According to DFT-r2SCAN, LaCl3 (space group P63/m) (on the lattice of LaBr3) has an avg. NN distance r_NN of 3.008 Å and an avg. NN distance at the Cl site (11 neighbors) of 3.449 Å.
According to GFN1-xTB (tight binding), TaWMo2S8 (space group Pmm2) (-0.8% uniaxial strain along [001]) has a N(E) within ~0.4 eV of E_F of 0.307 states/eV per atom, a ΔE vs. the undeformed cell of 0.570 meV atom⁻¹ and a uniaxial normal stress (compression negative) of -1.315 GPa.
At the vdW-DF-cx level, AgAsBr4 (space group C2/m) shows a heat of formation of -0.69 eV per atom.
According to SCAN, MgCd2PAs (space group P3m1) (+1.2% uniaxial strain along [11-20]) has a ΔE vs. the undeformed cell of 0.392 meV atom⁻¹ and a uniaxial normal stress (compression negative) of 0.587 GPa.
At the HSEsol level, GeGa4Te7 (space group P-3m1) shows a calculated electronic band gap of 0.00 eV.
At the PBE+D3(BJ) level, Cu3AgCl4 (space group P-43m) (remark: doubtful: it includes the strain energy of another functional's geometry) shows a heat of formation of -0.40 eV per atom.
According to PET-OMat-S+D3(BJ) (machine-learned potential), MgCd3Zn2S6 (space group P3m1) (-1% (0001) biaxial strain) has a ΔE vs. the undeformed cell of 1.514 meV atom⁻¹ and an average in-plane stress (tensile positive) of -1.066 GPa.
At the RPBE level, fcc indium shows a N(E) within ~0.2 eV of E_F of 0.495 states/eV per atom, an elastic tensor component C11 of 27.21 GPa, an elastic tensor component C12 of 27.66 GPa and an elastic tensor component C44 of 5.20 GPa.
Experiment gives Ca3SiO (Pnma) a band gap of 0.87 eV (powder, diffuse reflectance). At the DFT-HSE06 level, cubic inverse perovskite Ca3SiO shows a calculated minimum direct band gap of 0.530 eV.
According to MACE-MPA-0 (machine-learned potential), Pb2HfTiO6 (space group R3m) has an elastic tensor component C11 of 150.0 GPa, an elastic tensor component C12 of 179.1 GPa, an elastic tensor component C13 of 64.29 GPa, an elastic tensor component C33 of 197.5 GPa and an elastic tensor component C44 of -194.3 GPa.
At the DFT-r2SCAN level, L1₁-ordered CuPt shows a mean carrier speed at the Fermi energy of 7.975 10⁵ m/s.
At the PBE+D3(BJ) level, MoSTe (space group R3m) (+1.5% (0001) biaxial strain) shows a ΔE vs. the undeformed cell of 5.406 meV atom⁻¹ and an average in-plane stress (tensile positive) of 2.956 GPa.